{"compound": "rhombohedral Hg2Zn5Se2Te5", "space_group": "R3m", "method": "GGA-PBEsol", "calculated bandgap energy [eV]": 0.00}
{"compound": "tetragonal SrCoSn2Ge", "space_group": "I4mm", "method": "r²SCAN+rVV10", "calculated bandgap energy [eV]": 0.00}
{"compound": "monoclinic CdSnBe2Te4", "space_group": "C2", "method": "HSE", "calculated bandgap energy [eV]": 0.82}
{"compound": "Ti3Ni4Ge2Si2", "space_group": "Immm", "system": "+1% biaxial strain in the (001) plane", "method": "r²SCAN", "calculated bandgap energy [eV]": 0.00}
{"compound": "monoclinic FeCoB2", "space_group": "P21/m", "system": "P21/m order with 60% unlike pairs", "method": "HSE", "calculated bandgap energy [eV]": 0.00}
{"compound": "Tl2LiAlH6", "space_group": "Fm-3m", "method": "DSH", "calculated bandgap energy [eV]": 2.06}
{"compound": "tetragonal RuIn3", "space_group": "P42/mnm", "system": "+0.75% biaxial strain in the (110) plane", "method": "r²SCAN", "calculated bandgap energy [eV]": 0.38}
{"compound": "Ti4S4Se3Te", "space_group": "P3m1", "system": "on the lattice of Hf4S4Se3Te", "method": "HSE06+D3(BJ)", "calculated bandgap energy [eV]": 0.00}
{"compound": "monoclinic Cr2ZrS4", "space_group": "C2/m", "system": "spins alternating (010) planes", "method": "HSE", "calculated bandgap energy [eV]": 0.00}
{"compound": "LaNiO3", "space_group": "R-3c", "system": "+3% biaxial strain in the (0001) plane", "method": "GGA-PBEsol", "calculated bandgap energy [eV]": 0.00, "experiment": "unstrained LaNiO3 (R-3c): band gap = 0 eV (a metal, no gap)"}
{"compound": "cubic Laves phase uranium dialuminide", "system": "+3% uniaxial strain along [001]", "method": "HSE", "calculated bandgap energy [eV]": 0.00, "experiment": "unstrained UAl2 (Fd-3m): band gap = 0 eV (a metal, no gap)"}
{"compound": "orthorhombic Ag2SnPbTe4", "space_group": "Fmm2", "system": "on the lattice of Ag2SnGeTe4", "method": "vdW-DF3-opt2", "calculated bandgap energy [eV]": 0.00}
{"compound": "monoclinic tetrafluorosilane", "space_group": "C2/c", "method": "HSE06+D3", "calculated bandgap energy [eV]": 10.26}
{"compound": "monoclinic lutetium disilicate", "space_group": "C2/m", "system": "at 3 GPa", "method": "r²SCAN", "calculated bandgap energy [eV]": 5.36, "experiment": "Lu2Si2O7 (C2/m) at ambient pressure: optical gap = 7.15 eV (10 K, exciton peak in synchrotron VUV luminescence excitation)"}
{"compound": "HfTe5", "space_group": "Cmcm", "system": "on the lattice of CrTe5", "method": "r²SCAN+rVV10", "calculated bandgap energy [eV]": 0.00, "experiment": "unstrained HfTe5 (Cmcm): band gap = 0.01 eV (single crystal, 4.2 K, magneto-infrared Landau level spectroscopy)"}
{"compound": "A15 niobium metal", "method": "HSE", "calculated bandgap energy [eV]": 0.00, "experiment": "Nb (phase not stated): band gap = 0 eV (a metal, no gap)"}
{"compound": "rhombohedral Ti2GaC", "space_group": "R3m", "method": "HISS+SOC", "calculated bandgap energy [eV]": 0.00}
{"compound": "monoclinic Pd7Sn3", "space_group": "C2/m", "system": "+3% biaxial strain in the (001) plane, other dimensions held", "method": "optB86b-vdW", "calculated bandgap energy [eV]": 0.00}
{"compound": "C5H5NO3S", "space_group": "P21/c", "system": "at 2 GPa", "method": "DD-RSH-CAM", "calculated bandgap energy [eV]": 5.86}
{"compound": "monoclinic CCl3F3Si", "space_group": "C2/m", "system": "+2.4% uniaxial strain along [100]", "method": "rVV10", "calculated bandgap energy [eV]": 5.79}
{"compound": "Zr4Nb5", "space_group": "P-3m1", "system": "on the lattice of Ta4Nb5", "method": "r²SCAN+SOC", "calculated bandgap energy [eV]": 0.00}
{"compound": "triclinic ordered NiBr0.5Cl1.5", "space_group": "P1", "system": "P1 order with 50% unlike pairs", "method": "B3LYP", "calculated bandgap energy [eV]": 2.52}
{"compound": "tetragonal YCu2O4", "space_group": "I41/a", "system": "-1.5% biaxial strain in the (001) plane", "method": "PBEsol+DMFT", "calculated bandgap energy [eV]": 0.00}
{"compound": "monoclinic C38H22", "space_group": "P21/c", "system": "at 0.5 GPa", "method": "non-SCC DFTB+LJ (tight binding)", "calculated bandgap energy [eV]": 1.72}